Calculated properties

In experiments on unstrained MgAu2Ga (P63/mmc), the volume is 17.91 Å³/atom (297 K, diffraction). PET-OMat-S (machine-learned potential) predicts that MgAu2Ga (P63/mmc) (+0.5% biaxial strain in the (11-20) plane) has a volume of 18.8 Å³ per atom.
MACE-MPA-0 (machine-learned potential) gives TiTaCo3Ir (R3m) a volume of 13.4 Å³ per atom.
mBEEF predicts that In3Al2P3Sb2 (Imm2) has a volume of 26.8 Å³ per atom.
SevenNet-0 (machine-learned potential) predicts that NbSn (I4/mmm) (+1.6% uniaxial strain along [001]) has a volume of 23.6 Å³ per atom.